crystal & symmetry & case & experimental value & method & remark & result \\
\hline
LiAg3PbTiO6 & C2 & - & - & r2SCAN & - & volume 13.5 Å³/atom \\
Ti$_8$VB$_{18}$ & No. 166 & - & - & r2SCAN & - & formation energy -1.07 eV/atom \\
TiSnB$_2$O$_3$N$_2$ (2$\bar{1}$$\bar{1}$3) & No. 149 & - & - & r2SCAN & - & surface energy 1.24 J/m2 \\
ordered In$_{0.5}$Ga$_{0.5}$P & No. 112 & - & - & r2SCAN & - & density 4.48 g/cm³; energy above competing phases 20 meV/atom; cohesive energy 3.43 eV/atom \\
Cs$_4$Rb$_8$Cu$_{12}$V$_7$SbO$_{32}$ (20$\bar{2}$5) & No. 160 & - & - & r2SCAN & perhaps lowered by a distortion & surface energy 0.43 J/m2 \\
La12Mo11O36 & P1 & - & - & r2SCAN+U & - & density 6.96 g/cm³; energy above competing phases 28 meV/atom \\
Sc$_2$VO$_5$ (110) & No. 36 & - & - & r2SCAN+rVV10 & - & surface energy 0.94 J/m2 \\
Ti4Co9Al3 & Pm-3m & - & - & r2SCAN & - & magnetic moment 0.61 μB/atom \\
Zn$_2$PtO$_4$ & No. 1 & - & - & HSE06 & - & calculated band gap 2.73 eV \\
ZnMoO$_4$ (zinc molybdenum oxide) & No. 2 & - & optical gap 3.96 eV (roughly, as the cut-off of a 2 mm thickness, at an unstated temperature, by optical transmission, on a single crystal) & HSE06 & - & calculated least direct gap 5.17 eV \\
TaS2 & P63/mmc & no spin & TaS2 (hexagonal, P63/mmc): density 6.86 g/cm³; TaS2 (phase not stated): cohesive energy 5.87 eV per atom & r2SCAN & - & density 6.66 g/cm³; cohesive energy 5.82 eV/atom; states at Fermi level 0.769 per eV per atom \\
Sr3SnSe4 & I-43m & As on Se's site & - & r2SCAN, against HSE06's band edges & - & dopant acceptor level above the valence-band top 0.55 eV; defect's deepest level, from the nearer band edge 0.55 eV \\
Cd$_3$Al$_2$Si$_3$P$_8$ (010) & No. 7 & - & - & r2SCAN+rVV10 & - & surface energy 0.85 J/m2 \\
TbNi4B & P6/mmm & (10-11) surface, no spin & - & r2SCAN & - & work function 3.75 eV \\
YCu$_2$ScTeSe$_3$ & No. 6 & - & - & HSE06 & - & calculated least direct gap 1.37 eV; calculated band gap with spin-orbit coupling 1.20 eV; density 5.40 g/cm³; energy above competing phases 50 meV/atom \\
Sr$_2$(CO$_3$)(OH)$_2$ & No. 63 & - & - & HSE06+D3 & - & magnetic moment 0.00 μB/atom \\
GaN (gallium mononitride) & No. 61 & carbon replacing nitrogen & - & the study of a defect (r2SCAN, against HSE06's band edges) & - & defect's formation energy in mid-gap, under the growth that favours it 1.99 eV \\
B2SO6 & Ibam & - & - & r2SCAN+rVV10 & - & bulk modulus 86 GPa \\
Be$_2$V$_2$O$_7$ & No. 15 & - & - & r2SCAN+rVV10 & - & magnetic moment 0.00 μB/atom \\
Al$_4$Mo$_2$O$_9$ & No. 165 & - & - & a search for hops corrected in HSE06 (with a learned potential, which alone relaxed some or all structures) & here with no correction for the supercell's size & migration barrier for interstitial Cu along the easiest path, by HSE06 1.71 eV \\
V$_2$PtC & No. 194 & treated as non-magnetic & - & r2SCAN & - & volume 11.7 Å³/atom \\
Hf$_2$Ta$_2$PdSe & No. 129 & - & - & rev-vdW-DF2 & - & density 13.19 g/cm³; energy above competing phases 124 meV/atom; states at Fermi level 0.66 per eV per atom \\
CaAl$_4$SiN$_6$ & No. 4 & - & - & r2SCAN & - & bulk modulus 190 GPa \\
SiAs$_2$O$_7$ & No. 4 & neutral oxygen vacancy defect, under oxygen-rich conditions & - & r2SCAN & - & formation energy 1.85 eV \\
Ba2SnSe3F2 & Pnma & - & - & G₀W₀@r2SCAN (with r2SCAN's spin-orbit coupling added) & - & calculated least direct gap by G0W0 with spin-orbit coupling 3.27 eV; calculated excess of the least direct gap over the band gap by G0W0 with spin-orbit coupling 0.00 eV \\
CsHf$_4$Nb$_4$Si$_8$Sb$_4$Te$_4$ & No. 65 & - & - & r2SCAN+rVV10 & - & formation energy -0.69 eV/atom \\
CaOsO3 & Pnma & (210) surface & - & r2SCAN & - & surface energy 1.30 J/m2 \\
Ca3Sc8ThO16 & P21 & - & - & r2SCAN & - & magnetic moment 0.00 μB/atom \\
Co4SiP3 & Pm & (10-1) surface & - & r2SCAN & on the P side of (10−1), next to Co, at a higher saddle than the lowest, with the bond at 1.09 Å & transition-state energy for splitting H2 in r2SCAN -0.16 eV \\
Ti$_3$Al$_6$Ge (010) & No. 65 & - & - & PBEsol & - & surface energy 1.46 J/m2 \\
CaRh$_2$Zn$_3$ (11$\bar{2}$1) & No. 191 & - & - & PBEsol & - & surface energy 1.39 J/m2 \\
GaAl3N4 & Cmcm & - & - & HSE06 with spin-orbit coupling where it matters, averaged at 300 K, over all directions & - & mean hole mass in HSE06 1.24 mₑ \\